First-principles data

| compound | space group | system | method | remark | result | experimental value |
|---|---|---|---|---|---|---|
| MoO3 | P63cm | - | r²SCAN+U | - | formation energy -1.9 eV/atom | MoO3 (orthorhombic, Pnma): formation enthalpy -745 kJ/mol (298 K) |
| spinel LiTi2O4 | Fd-3m | - | r²SCAN | - | width of the clear window above the lowest plasmon 2.62 eV; width of the hyperbolic range of photon energy 0.00 eV; chroma C* 17; lightness L* 30; redness a* -6; yellowness b* -16 | - |
| Ni2SiO4 | Fd-3m | temperature: 300 | Boltzmann equation in PET-OMat, on a structure that the potential relaxed and DFT didn't | - | share of the lattice thermal conductivity that is tunnelling between modes at 300 K by the Boltzmann equation in a learned potential 1.77 %; share of the heat-carrying phonons' scattering that is by four-phonon collisions at 300 K by the Boltzmann equation in a learned potential 3.2 %; free path beyond which half of the heat is carried at 300 K by the Boltzmann equation in a learned potential 96.7 nm; lattice thermal conductivity along a at 300 K by the Boltzmann equation in a learned potential 25.10 W/(m K); lattice thermal conductivity along b at 300 K by the Boltzmann equation in a learned potential 25.10 W/(m K); lattice thermal conductivity along c at 300 K by the Boltzmann equation in a learned potential 25.10 W/(m K) | - |
| Mo2TcC | R-3m | spin-orbit: if heavy | linear response in r²SCAN | - | electron-phonon coupling λ 1.39 | - |
| K2Li2Ba4Ag4Po3Te9 | Pmm2 | wavelength: 633, thickness: 10 | r²SCAN, for the best-conducting or the mean polarisation | - | energy of the lowest plasmon for the best-conducting or the mean polarisation 2.09 eV | - |
| PtAuInBi | P3m1 | - | r²SCAN | - | density 12.99 g/cm³; energy above competing phases 51 meV/atom; cohesive energy 3.73 eV/atom; states at Fermi level 0.39 per eV per atom | - |
| MgCoMnF6 | P42nm | temperature: 300 | Boltzmann equation in r²SCAN+U | without scattering by spins | mean lattice thermal conductivity in r2SCAN+U at 300 K 7.10 W/(m K); lattice thermal conductivity in its worst direction at 300 K by the Boltzmann equation in r2SCAN+U 6.63 W/(m K); ratio of the best direction's lattice thermal conductivity to the worst's at 300 K by the Boltzmann equation in r2SCAN+U 1.20 | - |
| Si7C9 | P3m1 | - | r²SCAN+rVV10 with the gap of HSE06, with independent particles | - | highest principal long-wave refractive index 2.56; energy of the single oscillator that stands for its dispersion 8.3 eV | - |
| IrGeP | Pmn21 | temperature: 300 | Boltzmann equation in the hybrid HSE06 | - | mean lattice thermal conductivity in HSE06 at 300 K 34.8 W/(m K); lattice thermal conductivity in its worst direction at 300 K by the Boltzmann equation in HSE06 30.69 W/(m K); ratio of the best direction's lattice thermal conductivity to the worst's at 300 K by the Boltzmann equation in HSE06 1.21; mean width of the phonons, as a share of their frequency, at 300 K by the Boltzmann equation in HSE06 0.42 %; share of the lattice thermal conductivity that is tunnelling between modes at 300 K by the Boltzmann equation in HSE06 0.10 % | - |
| OsIr | Pmma | - | r²SCAN | with spin-orbit coupling | energy above competing phases 42 meV/atom | - |
| Sc3GeTe2 | Immm | spin-orbit: if heavy | the bands' velocities (r²SCAN, with PBEsol's spin-orbit correction) | - | plasma energy in r2SCAN 3.41 eV | - |
| Ti16Co13 | I-43m | - | r²SCAN | - | formation energy -0.2 eV/atom | - |
| AuInSiTe4 | I-4 | temperature: 900, bands: hse06, carriers: electrons, doping: 19 | perturbation theory (r²SCAN) | - | electronic permittivity, as AMSET was given it 11.1 | - |
| CsSb2Se4 | C2/m | - | r²SCAN | - | formation energy -0.5 eV/atom | - |
| K2NaAgAl4S8 | P212121 | - | r²SCAN+rVV10 | - | volume 22 Å³/atom | - |
| ScPt3B | P4mm | - | GGA-PBEsol | - | density 14.44 g/cm³; states at Fermi level 0.22 per eV per atom | - |
| CsTlBa2V2O8 | P21 | (101) surface | r²SCAN | - | surface energy 0.3 J/m2 | - |
| BaLa3SbSi3O13 | P21 | (010) surface | r²SCAN | - | surface energy 0.8 J/m2 | - |
| GaSCl | P3m1 | - | r²SCAN+rVV10 | - | magnetic moment 0.0 μB/atom | - |
| Sc3CoGa11 | P4/mmm | (113) surface, no spin | r²SCAN | - | surface energy 1.1 J/m2 | - |
| OsSi2 | Cmce | temperature: 300 | r²SCAN | - | lattice thermal conductivity along c at 300 K by the Boltzmann equation in r2SCAN 19.38 W/(m K) | - |
| HfCu3 | Pmmn | - | r²SCAN | - | formation energy -0.1 eV/atom | - |
| KInGe3Si2 | Cmc21 | - | HSE06 | - | computed least direct gap 0.28 eV | - |
| Dy3PbB | Pm-3m | - | GGA-PBEsol | 4f moments left out | magnetic moment 0.0 μB/atom | - |
| In4ZrTiSe10 | P1 | - | r²SCAN+rVV10 | - | shear modulus 19 GPa; Young's modulus 51 GPa | - |
| NF3 | P-1 | - | BSE on r²SCAN | - | linear dichroism of the F K edge 14.39 Mb; depth of the F K edge's first peak under the conduction band by the Bethe-Salpeter equation 8.3 eV | - |
| L1₁-ordered PtCu | - | - | r²SCAN | - | bulk modulus 219 GPa | - |
| ordered In0.25Al0.75Sb(1 1 0) surface | P-43m | - | r²SCAN+rVV10 | - | surface energy 0.7 J/m2 | - |
| Li2SrGeS4 | I-42m | - | HSE06 | - | computed band gap 3.2 eV | band gap 3.75 eV (powder, optical absorption edge) |
| BaAu2Sn2 | P4/nmm | - | r²SCAN | - | formation energy -0.6 eV/atom | - |
| zircon-type LuVO4 | - | - | r²SCAN+U | - | volume 13 Å³/atom | volume 12.80 Å³/atom (298 K, diffraction) |
| Bi2GaAsTe6 | R-3 | - | strained cells' levels (r²SCAN, without spin-orbit coupling) | - | holes' deformation potential 3.4 eV | - |